{"compound": "Al2BN3", "space_group": "P3m1", "method": "HSE06", "calculated bandgap [eV]": 5.64}
{"compound": "SnSi5", "space_group": "P-3m1", "system": "fixed GeSi5 cell", "method": "PBE", "density of states within about 0.4 eV of the Fermi energy [states/eV per atom]": 0.105}
{"compound": "As4Se4BrClI2", "system": "2D sheet, uniaxial ε = +1.5% along the shortest lattice translation", "method": "TPSS", "reciprocal of the direction-averaged inverse hole effective mass [mₑ]": 1.084}
{"compound": "ZnCoO2", "space_group": "P3m1", "system": "+1.2% (0001) biaxial strain", "method": "rigid-ion Morse (force field)", "mean atomic volume [Å³ per atom]": 11.9}
{"compound": "pyrochlore Y2Ge2O7", "space_group": "Fd-3m", "system": "+2.4% uniaxial strain along [111]", "method": "r2SCAN", "mean atomic volume [Å³ per atom]": 11.2, "experiment": "unstrained Y2Ge2O7 (P41212): volume = 13.02 Å³/atom (diffraction)"}
{"compound": "CrAuS2", "space_group": "R-3m", "method": "MACE-MPA-0 (machine-learned potential)", "remark": "not the ground state", "ΔHf [eV/atom]": -0.20}
{"compound": "sodium scandium tetrafluoride", "space_group": "P-6", "system": "+2% (11-20) biaxial strain", "method": "PBEsol", "remark": "doubtful", "electron effective mass [mₑ]": 6.52}
{"compound": "cubic Laves phase Al2Lu", "system": "fixed ScAl2 cell", "method": "SCAN", "density of states within about 0.2 eV of the Fermi energy [states/eV per atom]": 0.572}
{"compound": "hafnium germanate", "space_group": "Cmmm", "method": "PBE", "reciprocal of the direction-averaged inverse hole effective mass [mₑ]": 1.752, "Hill-averaged shear modulus GH [GPa]": 101.8, "Young's modulus (Voigt–Reuss–Hill average) [GPa]": 260.4, "ν_VRH": 0.278, "polycrystalline longitudinal elastic wave velocity vl [km/s]": 6.598}
{"compound": "K2ClBr", "space_group": "R-3m", "system": "-3% biaxial strain in the (0001) plane", "method": "LDA", "calculated min. direct gap [eV]": 4.243}
{"compound": "MoVS2Te2", "space_group": "P-6m2", "system": "fixed WMoS2Te2 cell", "method": "r²SCAN+rVV10", "magnetic moment per atom [μB per atom]": 0.19}
{"compound": "ilmenite FeTiO3", "space_group": "R-3", "system": "+2% (0001) biaxial strain", "method": "PET-OMat-S (machine-learned potential)", "elastic strain energy [meV atom⁻¹]": 8.643, "average in-plane normal stress (+ tensile, − compressive) [GPa]": 6.277}